Computed values

DFT (r2SCAN) predicts that CaRuO4 in Pbcn has a maximum phonon frequency of 829 cm⁻¹, an average phonon frequency of 359 cm⁻¹, a Debye temperature θD from the average phonon frequency of 688 K, a largest gap in the phonon spectrum of 125 cm⁻¹, a zero-point energy (ZPE) of 66.7 meV/atom and a constant-volume specific heat (Cv, 298 K) of 0.556 J/(g K).
r2SCAN+U predicts that M2-phase VO2 has a percent change in lattice parameter a per 1% change in volume of 0.34, a percent change in lattice parameter b per 1% change in volume of 0.27 and a percentage lattice strain Δc/c at 1% volume dilatation of 0.39.
r2SCAN+SOC gives DyCuSn in P6_3/mmc (remark: The undoped crystal's own electrons and holes change the coefficient by 10 μV/K or more up to 10²¹ per cm³ at 300 K, up to 10²¹ at 600 K and up to 10²¹ at 900 K, and the second set's often at heavier doping and lower temperature too. Those values, of which some even have their sign reversed, hang on the overlap, and on giving electrons and holes the same relaxation time. r2SCAN can close a real gap. In the DFT code and without spin-orbit coupling, HSE06 gives these bands no gap) an intrinsic Seebeck coefficient along the a axis at 300 K of -5 μV K⁻¹, an intrinsic Seebeck coefficient along the a axis at 600 K of -11 μV K⁻¹, an intrinsic Seebeck coefficient along the a axis at 900 K of -15 μV K⁻¹, an intrinsic c-axis thermopower at 300 K of 7 μV K⁻¹, an intrinsic c-axis thermopower at 600 K of 12 μV K⁻¹ and an intrinsic c-axis thermopower at 900 K of 11 μV K⁻¹.
hybrid DFT (HSE06) gives the Mg 2p3/2 core level of Mg2PN3 in Cmc21 a binding energy with respect to the top of the valence band of 48.23 eV.
DFT (r2SCAN) predicts that Zr3Ta2C5 in R-3m has a one-dimensional r.m.s. amplitude of vibration of zirconium atoms at 298 K of 0.049 Å, a one-dimensional r.m.s. amplitude of vibration of tantalum atoms at 298 K of 0.053 Å and a one-dimensional r.m.s. amplitude of vibration of carbon atoms at 298 K of 0.059 Å.
r2SCAN+U gives CuCrSbO6 in P4_2nm a one-dimensional r.m.s. amplitude of vibration of copper atoms at 0 K of 0.035 Å, a one-dimensional r.m.s. amplitude of vibration of chromium atoms at 0 K of 0.036 Å, a one-dimensional r.m.s. amplitude of vibration of antimony atoms at 0 K of 0.029 Å and a one-dimensional r.m.s. amplitude of vibration of oxygen atoms at 0 K of 0.053 Å.
DFT (r2SCAN) gives Th2Pd in I4/mcm a plasma frequency of 3.9 eV, a root-mean-square Fermi velocity of 0.40 ×10⁶ m/s, a logarithmic average phonon frequency ω_log of 7.9 meV, a coupling-weighted RMS phonon energy of 8.9 meV, a product λ⟨ω²⟩ of electron-phonon coupling strength and mean-square phonon energy of 52 meV² and a phonon energy ħω where cumulative λ(ω) reaches λ/2 of 8.1 meV.
DFT (r2SCAN) gives Mg3ZnO4 in P4/mmm a static εr of 12.3.
DFT (r2SCAN) gives A-site-ordered perovskite SrCu3Ru4O12 a one-dimensional r.m.s. amplitude of vibration of strontium atoms at 298 K of 0.068 Å, a one-dimensional r.m.s. amplitude of vibration of copper atoms at 298 K of 0.062 Å, a one-dimensional r.m.s. amplitude of vibration of ruthenium atoms at 298 K of 0.050 Å and a one-dimensional r.m.s. amplitude of vibration of oxygen atoms at 298 K of 0.072 Å.
DFT (r2SCAN) predicts that BaSi2O5 in Pnma has an average volume per atom of 15.8 Å³ per atom. Experiment gives it a volume of 15.05 Å³/atom (diffraction).
PBEsol+U gives cubic perovskite BaPaO3 (remark: has imaginary modes) an ion-clamped dielectric constant of 4.57, a refractive index n of 2.14, a birefringence δ of 0.000, a reflectivity below the band gap of 0.132, a clamped-ion polarisability of 11.8 Å³ per formula unit and a max. polar LO freq. of 646 cm⁻¹.
DFT (r2SCAN) gives Ca2NH in Fd-3m (at 300 K) a phononic part of the thermal conductivity of 9.2 W/m-K, a lattice thermal conductivity κl in the absence of isotopic disorder of 9.4 W/m-K, a phonon thermal conductivity κph in grains of size 100 nm of 5.3 W/m-K, a lattice contribution to the thermal diffusivity of 4.7 mm²/s, a volumetric heat capacity at constant volume of 1.97 MJ/(m³ K) and a heat-capacity-weighted anharmonic linewidth-to-frequency ratio in percent of 2.0.